Computed values

According to SCAN, ZrGe (No. 225) has a volume of 20.1 Å^3/atom. According to r2SCAN, ordered Sn0.5Ge0.5O2 (No. 109) has a ΔE_f of -1.79 eV atom⁻¹. At the LDA level, LaInSi2 (No. 164) shows an average DOS within approximately ±0.4 eV of the Fermi level of 0.351 states/eV per atom. According to PBEsol, Nb6InSn (No. 200) (-1% uniaxial deformation along [001]) has an average DOS within approximately ±0.2 eV of the Fermi level of 1.465 states/eV per atom, an E_strained − E_unstrained of 1.057 meV/atom and a uniaxial stress (+ tensile, − compressive) of -1.872 GPa. At the r2SCAN level, Pb2SnGeP4 (No. 82) shows a density of 5.879 g/cc, a mean nearest-neighbor separation of 2.504 angstrom, an a-axis length of 6.859 angstrom, a unit-cell edge length c of 8.762 angstrom and an average nearest-neighbor distance at the 4-coordinate Pb site of 2.940 angstrom. According to PBEsol, YVO4 (No. 141) ([001]–[100] shear strain: +3%) has a calculated band gap E_g of 2.92 eV. When unstrained YVO4 (zircon, I41/amd) is measured, the band gap is 3.8 eV (single crystal, optical absorption and reflectance). According to MEAM (force field), FeSi-type PtAl (+3.6% uniaxial deformation along [111]) (remark: without LO-TO splitting) has a highest Γ-point phonon frequency of 446 cm⁻¹. At the PBEsol level, Ga3Al2N4P (Cm) shows a hole conductivity effective mass (directional harmonic mean) of 0.380 m_e. According to HSE12s, Ba2CaNbS6 (C2/m) has an average DOS within approximately ±0.2 eV of the Fermi level of 0.682 states/eV per atom. According to rSCAN, NiAs-type PtSn (No. 194) has an average DOS within approximately ±0.2 eV of the Fermi level of 0.354 states/eV per atom and an average band velocity magnitude at E_F of 10.07 10⁵ m/s. At the EAM (force field) level, Pd2FeAu (No. 123) shows a lowest optical phonon frequency at Γ (imaginary shown as negative) of 85.06 cm⁻¹. According to r2SCAN, K2AuAgS2 (C2/m) (remark: doubtful) has a hole conductivity effective mass (directional harmonic mean) of 0.452 m_e. At the RPA@r2SCAN level, GaAs (No. 194) shows an energy difference ΔE with respect to the zincblende phase of 435.9 meV/atom. According to PBEsol, MgZn6S7 (No. 160) has a ΔE_f of -0.91 eV atom⁻¹. At the r2SCAN level, bronze-phase TiO2 (+1% uniaxial deformation along [001]) shows a largest O–ligand distance in the first coordination shell of 2.150 angstrom and an average lateral strain of -0.313 %. According to HSE03, Mo2IrSi3 (No. 123) has a calculated band gap E_g of 0.00 eV. According to r2SCAN, RbK3Se2 (P-4m2) has a ΔE_f of -1.28 eV atom⁻¹. At the MACE-MPA-0 (machine-learned potential) level, La3RuZn2 (No. 123) (under biaxial strain of -1.6% in the (001) plane) shows a lowest optical phonon frequency at Γ (imaginary shown as negative) of 29.56 cm⁻¹. At the r2SCAN level, NaLi2AgI4 (No. 121) (-1.5% uniaxial deformation along [110]) shows a static ε_r of 5.0. According to HSE06+D3(BJ), HfSSe (No. 156) (remark: doubtful: it includes the strain energy of another functional's geometry) has a ΔE_f of -1.69 eV atom⁻¹. At the r2SCAN level, LaOsSi3 (No. 107) (lattice parameters set to LaFeSi3 values) (remark: without LO-TO splitting) shows a highest Γ-point phonon frequency of 429 cm⁻¹. At the PBEsol level, RbLa2TlSe4 (No. 187) (lattice parameters set to RbY2TlSe4 values) (remark: without LO-TO splitting) shows a highest Γ-point phonon frequency of 212 cm⁻¹. According to PBEsol, CuHg2InSe4 (I-42m) has a lowest optical phonon frequency at Γ (imaginary shown as negative) of 31.81 cm⁻¹. At the PBEsol level, LuPb (No. 63) (lattice parameters set to ScPb values) shows a lowest optical phonon frequency at Γ (imaginary shown as negative) of 39.81 cm⁻¹. At the r2SCAN level, SrBeAsH (No. 156) shows an effective mass of electrons of 0.56 m_e. According to HSE06, L12-ordered Au3Cu (under biaxial strain of +1% in the (110) plane) (remark: doubtful: the k-mesh, or the interpolation on it, may be too coarse) has an average DOS within approximately ±0.2 eV of the Fermi level of 0.278 states/eV per atom and an average band velocity magnitude at E_F of 9.912 10⁵ m/s. At the LDA level, Sr2ZnS2F2 (No. 115) shows an effective mass of electrons of 0.34 m_e. According to MACE-MPA-0 (machine-learned potential), AlIn2AuO6 (No. 2) has a ΔE_f of -1.61 eV atom⁻¹. According to HSE06+D3, HfS3 (No. 11) ([100]–[010] shear strain: +3.6%) has a lowest optical phonon frequency at Γ (imaginary shown as negative) of 69.61 cm⁻¹. According to vdW-DF2, KBeP (No. 187) (remark: without LO-TO splitting) has a highest Γ-point phonon frequency of 565 cm⁻¹. According to GFN1-xTB (tight binding), InGa3P2As2 (No. 160) ([0001]–[1-100] shear strain: +3.38%) (remark: without LO-TO splitting) has a highest Γ-point phonon frequency of 342 cm⁻¹. At the BEEF-vdW level, CsRb3Fe2O4 (No. 38) (remark: doubtful: it includes the strain energy of another functional's geometry) shows a ΔE_f of -1.18 eV atom⁻¹.